LaCr(PO4)2 in P-3 | r2SCAN+U | gap slope with pressure: 51.0 meV/GPa | calculated gap slope with log volume: -3.42 eV | log moment slope with log volume: 0.03 | hydrostatic bulk modulus: 66.9 GPa
BaAl₂O(BO₃)₂ in R32 | r2SCAN meta-GGA | gap slope with pressure: 35.9 meV/GPa | calculated gap slope with log volume: -3.48 eV | hydrostatic bulk modulus: 96.8 GPa
AgGeO₃ in Pmma | r2SCAN+rVV10 | gap slope with pressure: -37.4 meV/GPa | calculated gap slope with log volume: 1.11 eV | calculated least direct gap slope with log volume: 0.59 eV | log moment slope with log volume: 0.64 | hydrostatic bulk modulus: 29.7 GPa
FeVO₄-IV | r2SCAN+U | gap slope with pressure: -3.9 meV/GPa | calculated gap slope with log volume: 0.78 eV | log moment slope with log volume: 0.11 | hydrostatic bulk modulus: 201 GPa; vs observed: bulk modulus = 174 GPa (high-pressure powder XRD)
Ru2As3P in Pm | r2SCAN meta-GGA | gap slope with pressure: -1.7 meV/GPa | calculated gap slope with log volume: 0.28 eV | calculated least direct gap slope with log volume: -1.30 eV | hydrostatic bulk modulus: 168 GPa
BaPdWO₆ in P312 | r2SCAN meta-GGA | gap slope with pressure: 10.3 meV/GPa | calculated gap slope with log volume: -0.93 eV | calculated least direct gap slope with log volume: -1.11 eV | hydrostatic bulk modulus: 90.8 GPa
NdCrO₃ in Pnma | r2SCAN+U (remark: 4f levels left out; 4f moments left out) | gap slope with pressure: 6.2 meV/GPa | calculated gap slope with log volume: -1.19 eV | log moment slope with log volume: 0.25 | hydrostatic bulk modulus: 192 GPa
BaLaS₂F in P4/nmm | r2SCAN+rVV10 | gap slope with pressure: -56.1 meV/GPa | calculated gap slope with log volume: 3.13 eV | calculated least direct gap slope with log volume: 3.13 eV | hydrostatic bulk modulus: 55.8 GPa
C₁₄H₃₂N₂O₈P₂ in P1̄ | r2SCAN+rVV10 | gap slope with pressure: -95.5 meV/GPa | calculated gap slope with log volume: 1.09 eV | calculated least direct gap slope with log volume: 1.10 eV | hydrostatic bulk modulus: 11.4 GPa
BaGeTeO₆ in P3̄1c | r2SCAN meta-GGA | gap slope with pressure: 53.2 meV/GPa | calculated gap slope with log volume: -5.32 eV | calculated least direct gap slope with log volume: -5.64 eV | hydrostatic bulk modulus: 100 GPa
Sc₂SeO₆ in P321 | r2SCAN meta-GGA | gap slope with pressure: 17.8 meV/GPa | calculated gap slope with log volume: -3.11 eV | calculated least direct gap slope with log volume: -3.61 eV | hydrostatic bulk modulus: 175 GPa
Sr3BiO3Cl3 in Pnma | r2SCAN meta-GGA | gap slope with pressure: -97.6 meV/GPa | calculated gap slope with log volume: 3.03 eV | calculated least direct gap slope with log volume: 3.07 eV | hydrostatic bulk modulus: 31.0 GPa
In₂AsP in I4̄2d | r2SCAN+rVV10 | gap slope with pressure: 87.2 meV/GPa | calculated gap slope with log volume: -5.70 eV | calculated least direct gap slope with log volume: -5.70 eV | hydrostatic bulk modulus: 65.3 GPa
Ni₂O(SO₄) in I4₁/amd | r2SCAN+U | gap slope with pressure: -1.2 meV/GPa | calculated gap slope with log volume: 0.17 eV | calculated least direct gap slope with log volume: 0.17 eV | log moment slope with log volume: 0.05 | hydrostatic bulk modulus: 142 GPa
NASICON-type CsHf₂(PO₄)₃ | r2SCAN meta-GGA | gap slope with pressure: 54.6 meV/GPa | calculated gap slope with log volume: -6.21 eV | calculated least direct gap slope with log volume: -6.20 eV | hydrostatic bulk modulus: 114 GPa
Fe10O11 in P-1 | r2SCAN+U | gap slope with pressure: -7.1 meV/GPa | calculated gap slope with log volume: 1.17 eV | log moment slope with log volume: 0.12 | hydrostatic bulk modulus: 166 GPa
Na2Li3FeO4 in Pnnm | r2SCAN+U | gap slope with pressure: -11.2 meV/GPa | calculated gap slope with log volume: 0.83 eV | calculated least direct gap slope with log volume: 0.83 eV | log moment slope with log volume: 0.02 | hydrostatic bulk modulus: 74.5 GPa
SrV3O7 in Pmmn | r2SCAN+U | gap slope with pressure: -43.6 meV/GPa | calculated gap slope with log volume: 1.51 eV | calculated least direct gap slope with log volume: 1.29 eV | log moment slope with log volume: 0.11 | hydrostatic bulk modulus: 34.7 GPa
TaVO₄ in Cmmm | r2SCAN+U | gap slope with pressure: -20.0 meV/GPa | calculated gap slope with log volume: 4.40 eV | calculated least direct gap slope with log volume: 1.64 eV | log moment slope with log volume: 0.24 | hydrostatic bulk modulus: 220 GPa
MnGa₂TeO₈ in Cmmm | r2SCAN+U | gap slope with pressure: 15.8 meV/GPa | calculated gap slope with log volume: -3.00 eV | calculated least direct gap slope with log volume: -3.14 eV | log moment slope with log volume: 0.45 | hydrostatic bulk modulus: 190 GPa
Ti₃Au₄Sn₄ in I4̄2m | r2SCAN meta-GGA | gap slope with pressure: 6.8 meV/GPa | calculated gap slope with log volume: -0.72 eV | calculated least direct gap slope with log volume: -1.05 eV | hydrostatic bulk modulus: 106 GPa
XeF₂ in I4/mmm | r2SCAN+rVV10 | gap slope with pressure: -172 meV/GPa | calculated gap slope with log volume: 2.84 eV | calculated least direct gap slope with log volume: 2.98 eV | hydrostatic bulk modulus: 16.5 GPa; vs observed: bulk modulus = 9.8 GPa (solid, 298 K)
BiMg₂SbO₆ in R3 | r2SCAN meta-GGA | gap slope with pressure: -5.5 meV/GPa | calculated gap slope with log volume: 0.73 eV | calculated least direct gap slope with log volume: 0.98 eV | hydrostatic bulk modulus: 133 GPa
Sr₂In₂O₅ in C2/m | r2SCAN meta-GGA | gap slope with pressure: 46.0 meV/GPa | calculated gap slope with log volume: -5.70 eV | calculated least direct gap slope with log volume: -6.03 eV | hydrostatic bulk modulus: 124 GPa